Calculated properties

CsYIn$_2$I$_4$Br$_2$ (space group P1), +2% uniaxial strain parallel to [001]
functional: r2SCAN meta-GGA
volume per atom: 46.9 A^3/atom

orthorhombic GeSe
functional: DFT-LDA
volume per atom: 21.8 A^3/atom
experiment: volume 22.91 Å³/atom (diffraction)

BaZn (space group Cmcm)
functional: r2SCAN meta-GGA
volume per atom: 34.9 A^3/atom

SrAlGaGe$_2$O$_8$ (space group P3)
functional: r2SCAN meta-GGA
volume per atom: 14.9 A^3/atom

tetragonal indium aluminum gallium antimonide InAlGa2Sb4 (space group I-4, No. 82)
functional: GGA-PBEsol
volume per atom: 30.1 A^3/atom

Rb$_6$Te$_2$SeS (space group P3)
functional: r2SCAN meta-GGA
volume per atom: 41.7 A^3/atom

FrCsAgInCl$_6$ (space group F-43m)
functional: r2SCAN+rVV10+SOC
volume per atom: 28.5 A^3/atom

Ir3Pb2Al (space group P4/mmm)
functional: PET-OMAD-S (machine-learned potential)
volume per atom: 17.0 A^3/atom

NaLiZnS2 (space group P3m1)
functional: PET-OMat-S (machine-learned potential)
volume per atom: 18.7 A^3/atom

Cu$_3$Sc$_3$SiSe$_8$ (space group P-4)
functional: HSE06 hybrid DFT
volume per atom: 25.1 A^3/atom

AlInNb2O8 (space group P2)
functional: OFR2
volume per atom: 11.0 A^3/atom

CuMn2SnO6 (space group R3)
functional: r2SCAN meta-GGA
volume per atom: 10.6 A^3/atom

LuSc$_2$InN$_4$ (space group I4/mmm)
functional: PET-OMAD-S (machine-learned potential)
volume per atom: 11.9 A^3/atom

Mg$_2$SeBr$_2$ (space group P-3m1)
functional: r2SCAN+D4
volume per atom: 24.2 A^3/atom

Hf2SnPtSe8 (space group P2/m), -2.4% uniaxial strain along [100]
functional: HSE06+D3(BJ)
volume per atom: 23.0 A^3/atom

Sr$_2$PN (space group Cm)
functional: HISS
remark: doubtful: it relaxed to a cell whose proportions differ from the given one's by over 8%
volume per atom: 26.6 A^3/atom

Ta$_2$Mn (space group P2$_1$/m)
functional: MACE-MPA-0 (machine-learned potential)
volume per atom: 15.9 A^3/atom

LiAgGa$_2$Te$_4$ (space group I-4), +3.6% uniaxial strain parallel to [110]
functional: r2SCAN+D4
volume per atom: 30.2 A^3/atom

Co2HfGa (space group P4/mmm), -3% biaxial strain in the (001) plane
functional: r2SCAN-L
volume per atom: 13.1 A^3/atom

MgAl$_2$Se$_4$ (space group I-42m)
functional: DFT-LDA
volume per atom: 24.2 A^3/atom

InAlSb2 (space group Cmmm)
functional: r2SCAN meta-GGA
volume per atom: 26.6 A^3/atom

RuPtP (space group F-43m)
functional: BLYP
volume per atom: 15.7 A^3/atom

CdPbGeO$_4$ (space group Pmc2$_1$)
functional: HSEsol+SOC
volume per atom: 13.5 A^3/atom

LiZrIrSn (space group F-43m)
functional: HSE06 hybrid DFT
volume per atom: 16.6 A^3/atom